{"compound": "Pb4Se3S", "space_group": "Pm-3m, #221", "method": "DFT (PBEsol)", "volume [Å³ per atom]": 27.8}
{"compound": "rhombohedral Ni3S2", "experiment": "volume = 13.60 Å³/atom (diffraction)", "method": "DFT (PBE)", "volume [Å³ per atom]": 13.6}
{"compound": "CoPd2Ni", "space_group": "Cmmm, #65", "method": "DFT (PBEsol)", "volume [Å³ per atom]": 12.6}
{"compound": "PbSO3", "space_group": "P21/m", "experiment": "volume = 14.77 Å³/atom (diffraction)", "method": "DFT (PBEsol)", "volume [Å³ per atom]": 14.5}
{"compound": "FeB-type HfSi", "experiment": "volume = 16.97 Å³/atom (diffraction)", "method": "CHGNet 0.3.0 (machine-learned potential)", "volume [Å³ per atom]": 17.2}
{"compound": "In2PSb", "space_group": "P3m1, #156", "method": "DFT (PBEsol)", "volume [Å³ per atom]": 29.7}
{"compound": "ThOS", "space_group": "P4/nmm, #129", "experiment": "volume = 17.66 Å³/atom (diffraction)", "method": "DFT (PBEsol)", "volume [Å³ per atom]": 17.3}
{"compound": "scheelite-type ZrGeO4", "experiment": "volume = 10.41 Å³/atom (diffraction)", "method": "DFT-LDA", "volume [Å³ per atom]": 10.1}
{"compound": "Nb3WS5Te3", "space_group": "Cm, #8", "method": "PBE+D3(BJ)", "volume [Å³ per atom]": 20.9}
{"compound": "As2FeAlO6", "space_group": "R3m, #160", "method": "PET-OMat-S (machine-learned potential)", "volume [Å³ per atom]": 12.5}
{"compound": "Sb4PO4Cl", "space_group": "C2/m, #12", "method": "MACE-MPA-0 (machine-learned potential)", "volume [Å³ per atom]": 19.0}
{"compound": "Ta3Nb3P2N4", "space_group": "P1, #1", "method": "PET-OMat-S (machine-learned potential)", "volume [Å³ per atom]": 12.8}
{"compound": "CoPt2Ni3", "space_group": "C2/m, #12", "method": "DFT (PBE)", "volume [Å³ per atom]": 12.7}
{"compound": "Bi2Sb2TeS5", "space_group": "Cm, #8", "method": "PBE+D3(BJ)", "volume [Å³ per atom]": 26.0}
{"compound": "NiAs-type SnCu", "space_group": "P63/mmc, #194", "experiment": "volume = 19.33 Å³/atom (diffraction)", "method": "MACE-MPA-0 (machine-learned potential)", "volume [Å³ per atom]": 19.4}
{"compound": "AgAl3", "space_group": "P-6m2, #187", "method": "PET-MAD-S 1.6 (machine-learned potential)", "volume [Å³ per atom]": 16.3}
{"compound": "SrCo2Ge2", "space_group": "I4/mmm", "method": "DFT (PBEsol)", "volume [Å³ per atom]": 17.0}
{"compound": "β-AlGaO3", "space_group": "C2/m", "method": "MACE-MPA-0+D3(BJ) (machine-learned potential)", "volume [Å³ per atom]": 10.0}
{"compound": "CoNi2O3", "space_group": "P-3m1, #164", "method": "MACE-MPA-0 (machine-learned potential)", "volume [Å³ per atom]": 9.8}
{"compound": "Ge3Sn3N8", "space_group": "P-6", "method": "PET-OMat-S+D3(BJ) (machine-learned potential)", "volume [Å³ per atom]": 14.2}
{"compound": "wurtzite ZnO", "experiment": "volume = 11.90 Å³/atom (293 K, diffraction)", "method": "DFT (r2SCAN)", "volume [Å³ per atom]": 11.9}
{"compound": "bulk Janus 3R-MoSSe", "method": "r2SCAN+D3(BJ)", "volume [Å³ per atom]": 19.1}
{"compound": "Sc2YGaN4", "space_group": "Pmmm, #47", "method": "PET-OMAD-S (machine-learned potential)", "volume [Å³ per atom]": 11.6}
{"compound": "WMoSe4", "space_group": "Pmmn, #59", "method": "PBE+D3(BJ)", "volume [Å³ per atom]": 19.8}
{"compound": "CuAu-type InGaP2", "method": "DFT (PBEsol)", "volume [Å³ per atom]": 22.6}
{"compound": "V3MoO6", "space_group": "R3", "method": "DFT (PBEsol)", "volume [Å³ per atom]": 9.6}
{"compound": "Hf2Zr3S10", "space_group": "C2/m, #12", "method": "PET-OMAD-S+D3(BJ) (machine-learned potential)", "volume [Å³ per atom]": 20.4}
{"compound": "thortveitite-type In2Ge2O7", "space_group": "C2/m", "experiment": "volume = 12.54 Å³/atom (diffraction)", "method": "SevenNet-0 (machine-learned potential)", "volume [Å³ per atom]": 13.5}
{"compound": "In3AlP2As2", "space_group": "Pm", "method": "PET-OMAD-S (machine-learned potential)", "volume [Å³ per atom]": 25.4}
{"compound": "YAl3P4", "space_group": "Cm, #8", "method": "DFT (PBE)", "volume [Å³ per atom]": 23.3}
{"compound": "KNaPbN2", "space_group": "P-4m2", "method": "DFT (PBE)", "volume [Å³ per atom]": 21.7}
{"compound": "Zn3Ag5", "space_group": "Amm2, #38", "method": "vdW-DF-C09", "volume [Å³ per atom]": 15.5}